Computed values

SnGeSi$_4$ (Imm2, no. 44) (at 0.5 GPa) was studied in r²SCAN, where its lattice constant a equals 3.988 Å, its b-axis lattice constant equals 3.994 Å, its c-axis length equals 17.00 Å, its mass density equals 3.725 g/cm^3, its average distance from each atom to its closest neighbor equals 2.420 Å and its shortest bond length from Si to its first coordination sphere equals 2.381 Å. baddeleyite (zirconium dioxide) was studied in HSE06, where its calculated band-gap energy equals 5.2 eV. Measurements on it find a band gap of 5.5 eV.